Task: estimate the PBEsol result for LuAcO3 [I4/mcm].
Answer: net spin moment 0.00 μB/atom

Task: estimate the r2SCAN result for NiLa$_{2}$LiO$_{6}$ [R$\bar{3}$].
Answer: net spin moment 0.10 μB/atom

Q: What does r2SCAN give for NaK$_{5}$P$_{2}$ [P$\bar{6}$m2]?
A: The net spin moment is 0.00 μB/atom.

Q: What does r2SCAN+U give for V$_{2}$Fe$_{2}$O$_{5}$F$_{3}$ [Amm2]?
A: The net spin moment is 0.00 μB/atom.

Q: What does r2SCAN give for CrNiAs [F-43m]?
A: The net spin moment is 1.02 μB/atom.
In the lab, CrNiAs (P-62m) shows a net moment of 0.37 μB/atom (at 4.2 K, from magnetisation, by an Arrott plot, on a polycrystal).

Q: What does r2SCAN+rVV10 give for CaRu2O6 [Imm2]?
A: The net spin moment is 0.00 μB/atom.

Task: estimate the r2SCAN result for Ir$_{4}$Os$_{2}$BaP$_{2}$ [P4/mmm].
Answer: net spin moment 0.00 μB/atom

Task: estimate the r2SCAN result for NiCoTh$_{2}$ [Amm2].
Answer: net spin moment 0.00 μB/atom

Task: estimate the r2SCAN result for Y2Cu15Al2 [R-3m].
Answer: net spin moment 0.00 μB/atom

Q: What does HSE06 give for HeFe2F6 [Fm-3m]?
A: The net spin moment is 0.00 μB/atom.

Task: estimate the r2SCAN+U result for Mn$_{3}$LiO$_{6}$ [Pmn2$_{1}$].
Answer: net spin moment 1.00 μB/atom

Q: What does r2SCAN give for SnMn$_{3}$ [Cmcm] (remark: the magnetic order is undecided)?
A: The net spin moment is 0.00 μB/atom.